DFT results

Within GGA-PBEsol, beta-trimagnesium diarsenide is found to have a computed band gap of 0.88 eV. Experimentally, Mg3As2 (cubic, Ia-3) has a band gap of 2.6 eV.
Within HSE06@PBE, Al2S3 (dialuminum trisulfide) [P-3m1] is found to have a computed band gap of 1.92 eV. Measurements on Al2S3 (α, P61) find a band gap of 4.1 eV (300 K).
M'-yttrium orthotantalate [P2/c] was studied in PBE0@PBE, where its computed band gap equals 6.65 eV. When YTaO4 (P2/c) is measured, the band gap is 5.1 eV (powder, absorption edge and luminescence excitation).
Within HSE03, Cd3BN3 [P4/mmm] is found to have a computed band gap of 0.00 eV.